Computed values

[vdW-DF] Fe2Pt in R32: magnetic moment = 1.96 μ_B/atom
[PET-OMat-S (machine-learned potential)] Si3GeO8 in Pmmm, uniaxial strain ∥ [100]: +0.5%: average volume per atom = 8.5 A^3/atom
[LDA] SrCo2 in Fd-3m: elastic constant C12 = 75.58 GPa, elastic constant C44 = 23.50 GPa, Poisson's ratio νH in the Hill approximation = 0.386, speed of sound (longitudinal, polycrystalline) = 3.984 km/s, isotropic aggregate VS = 1.717 km/s, θD^el = 232.6 K
[PBE] LiFePb4 in I4/mcm: average volume per atom = 24.6 A^3/atom
[RPBE] B2NSb in R3m: DOS near EF (about ±0.2 eV) = 0.204 states/eV per atom, mean Fermi velocity ⟨vF⟩ = 4.620 10⁵ m/s
[HSE06] InSbSeTe2, sheet, on the lattice of BiSbSeTe2: calculated bandgap energy = 0.46 eV
[optB88-vdW] Y2CoAg in P4/mmm: DOS near EF (about ±0.2 eV) = 0.809 states/eV per atom, mean Fermi velocity ⟨vF⟩ = 3.963 10⁵ m/s, electron spin polarization in an energy window around EF = -3.11 %, maximum site-projected spin moment = 0.614 μ_B
[PBEsol] Sr2HfSnO6 in C2/m: minimum first-shell coordination distance d_min of O = 2.058 angstrom, longest O bond length in the first coordination shell = 2.066 angstrom
[PBE] MoAg in Cmmm, +1% biaxial strain parallel to (100) (remark: doubtful): cell length a = 3.409 angstrom, lattice constant b = 4.079 angstrom, lattice parameter c = 4.746 angstrom, longest Ag bond length in the first coordination shell = 3.129 angstrom
[PBE] Ti2PtPdSi4 in Pm, uniaxial strain ∥ [010]: -1%: calculated bandgap energy = 0.00 eV
[PET-OMAD-S (machine-learned potential)] zinc-blende SiGe in F-43m: ΔHf = 0.01 eV per atom
[rev-vdW-DF2] Nb2WMoTe8 in Pmm2: ΔHf = -0.29 eV per atom
[PET-MAD-S 1.6 (machine-learned potential)] Sc2GeHfO7 in Cm, +2% biaxial strain parallel to (001): average volume per atom = 13.8 A^3/atom
[PBEsol] Pd2AgLi in Fm-3m, using the Pd2AgCu cell parameters: mean Fermi velocity ⟨vF⟩ = 3.264 10⁵ m/s
[PBEsol] HfZr2TiN4 in Pmm2, +1% biaxial strain parallel to (001): average volume per atom = 11.3 A^3/atom
[B3LYP] Ba3HfTi2O9 in Cmm2: calculated bandgap energy = 4.06 eV
[MACE-MPA-0+D3(BJ) (machine-learned potential)] CaMg2Bi2 in P-3m1: compression modulus = 40 GPa; vs experiment: bulk modulus = 37 GPa (synchrotron XRD in a diamond anvil cell)
[HSEsol] VSn2S5Se in P3m1, uniaxial strain ∥ [1-100]: -2.4%: maximum site-projected spin moment = 1.448 μ_B
[rSCAN] K2CuGaH6 in Fm-3m, at a pressure of 3 GPa: calculated bandgap energy = 0.00 eV
[PBE+U] EuFe2Al10 in Cmcm: average volume per atom = 16.0 A^3/atom
[PET-OMAD-S (machine-learned potential)] Sn3N4 in I-43d: compression modulus = 96 GPa; vs experiment: Sn3N4 (Fd-3m): bulk modulus = 158 GPa (powder, high-pressure X-ray diffraction in argon)
[PBE] Ga4P3As in Amm2, at a pressure of 1.5 GPa: cell length a = 3.911 angstrom, lattice constant b = 7.819 angstrom, lattice parameter c = 11.05 angstrom, ρ = 4.391 g/cm3, mean nearest-neighbour (NN) spacing = 2.380 angstrom, minimum first-shell coordination distance d_min of As = 2.427 angstrom
[PBE] A-lanthanum sesquioxide, +3% biaxial strain parallel to (0001), zero out-of-plane strain: calculated bandgap energy = 3.64 eV; vs experiment: unstrained La2O3 (P-3m1): band gap = 6.0 eV
[PBE] K2AgTiF6 in Fm-3m (remark: doubtful: the cells may be in different spin or electronic states, so their differences needn't come from the stated change): average volume per atom = 17.3 A^3/atom
[PBE] barium ferroniobate (Ba2FeNbO6) in Amm2, -0.5% biaxial strain parallel to (001): average volume per atom = 13.8 A^3/atom
[PBEsol] B20 RuGe in P213 (remark: doubtful: the gap is so narrow that the bands may be crossed or inverted): calculated minimum vertical band gap = 0.246 eV; vs experiment: band gap = 0.15 eV (B20 cubic, ceramic, electrical resistivity)
[rev-vdW-DF2] InGa5N6 in R3: harmonic mean of the directional hole effective masses = 0.329 mₑ
[SevenNet-l3i5+D3(BJ) (machine-learned potential)] HfTiF8 in P2: lowest Γ-point phonon frequency excluding acoustic modes (imaginary reported as negative) = 52.29 cm^-1
[PBE] niobium monophosphide (NbP) in P63/mmc: ΔHf = -0.60 eV per atom
[r²SCAN+rVV10] WMoRuO9 in P4mm: calculated bandgap energy = 0.00 eV
[PBE] TiO2 in P6222: ΔHf = -3.03 eV per atom; vs experiment: TiO2 (phase not stated): formation enthalpy = -944.7 kJ/mol (298 K)
[HSE03] In5N3As2 in I-4m2: calculated bandgap energy = 0.00 eV